1. ThOS (space group P4/nmm), neutral O vacancy, 24-atom cell, from the pure elements: SevenNet-0 (machine-learned potential) formation energy 5.71 eV
2. Co2Cu (space group P-3m1): DFT (PBE) density of states within about 0.2 eV of the Fermi level 0.688 states/eV per atom, mean Fermi velocity 3.962 10⁵ m/s, spin polarisation near the Fermi level -53.23 %, largest spin moment on one atom 1.600 μB
3. CdSb-type ZnSb(010) surface, 3.9 Å thick film: DFT-LDA ionization energy 4.74 eV
4. Na2ReI6 (space group R-3), sheet, 1 layer: PBE0@PBE net magnetic moment 0.33 μB/atom
5. SrCu2As2 (space group I4/mmm): r2SCAN meta-GGA density of states within about 0.2 eV of the Fermi level 0.346 states/eV per atom
6. Nb2CS2, Sb_Nb defect in a sheet, 1 out of 14: DFT-LDA density of states within about 0.4 eV of the Fermi level 0.293 states/eV per atom
7. ilmenite-type AgBiO3: r²SCAN+D4 volume 14.5 Å³/atom; vs experiment: volume = 14.81 Å³/atom (diffraction)
8. NiTeSe (space group P3m1), (11-20) surface, 7.5 Å film: r2SCAN meta-GGA density of states within about 0.2 eV of the Fermi level 0.566 states/eV per atom
9. TiTaGe2 (space group Amm2), (010) surface, 4.5 Å film: DFT (PBE) (remark: doubtful: it includes the strain energy of another functional's geometry) surface energy 1.65 J/m2
10. Nb2TaCN2(110) surface (space group I4mm, No. 107), 8.8 Å thick film: DFT (PBEsol) work function 3.43 eV
11. BaPtSi3(100) surface (space group I4mm, No. 107), 4.4 Å thick film: WC (remark: doubtful) density of states within about 0.2 eV of the Fermi level 0.549 states/eV per atom
12. WTiSi2 (space group Imm2), (100) surface, 7.7 Å film: DFT (PBEsol) work function 4.00 eV